Q: What does B3LYP give for EuF2 [Fm-3m]?
A: The spin moment of Eu is 6.81 μB.

Task: estimate the BLYP result for ilmenite nickel(II) titanate (remark: without LO-TO splitting).
Answer: top optical phonon 639 cm-1
Measurements on it find a highest zone-centre phonon of 705 cm⁻¹ (powder, Raman spectroscopy).